Computed values

## Hf3PbO (hafnium lead oxide) (Cmcm), biaxial ε∥ = -2%, (010) plane
DFT-r2SCAN results
V/N: 17.7 Å^3/atom

## CoNiAl2 (P4/mmm)
MACE-MPA-0 (machine-learned potential) results
V/N: 11.8 Å^3/atom

## Mg2SnS4 (I-42m), +3.6% biaxial strain in the (100) plane
DFT-HSE06 results
V/N: 26.2 Å^3/atom

## C2HgN2 (I-42d), pressure: 4 GPa
r2SCAN+D3(BJ) results
V/N: 16.6 Å^3/atom
expt.: C2HgN2 (I-42d) at ambient pressure: volume = 20.64 Å³/atom (diffraction)

## Au7In2Ga2 intermetallic (C2/m), biaxial ε∥ = -1%, (001) plane
DFT-HSE06 results
V/N: 19.9 Å^3/atom

## BeHgCuS3 (beryllium mercury copper sulfide) (Imm2)
MACE-MPA-0 (machine-learned potential) results
V/N: 19.2 Å^3/atom

## C2H6Zn (P2_1/c), pressure: 4 GPa
r2SCAN+rVV10 results
V/N: 7.5 Å^3/atom

## C28H20F4N6 (P2_1/m)
optPBE-vdW results
remark: doubtful: the cell isn't fully relaxed
V/N: 10.2 Å^3/atom
expt.: volume = 10.20 Å³/atom (100 K, diffraction)

## Ta2TiVO8 (Cmmm)
DFT-HSE06 results
V/N: 11.2 Å^3/atom

## LaNd2SnO (lanthanum neodymium tin oxide) (P4/mmm), biaxial ε∥ = +1%, (001) plane
DFT-PBEsol results
V/N: 23.9 Å^3/atom

## Ti3SbO2 (P-3m1), pressure: 6 GPa
DFT-HSE06 results
V/N: 12.2 Å^3/atom

## LaYBi2 intermetallic (P4/mmm)
DFT-HSE06 results
V/N: 34.0 Å^3/atom

## KRuO3 (potassium ruthenium oxide) (R-3), biaxial ε∥ = +1.5%, (0001) plane
MACE-MPA-0 (machine-learned potential) results
V/N: 15.6 Å^3/atom

## MoPt3 (Pmmn)
DFT-PBEsol results
V/N: 15.0 Å^3/atom

## Cu2HgSnS4 (I-42m), -2% biaxial strain in the (001) plane
DFT-PBEsol results
V/N: 20.6 Å^3/atom

## Ag9Li intermetallic (Pmmm)
r2SCAN+SOC results
V/N: 17.0 Å^3/atom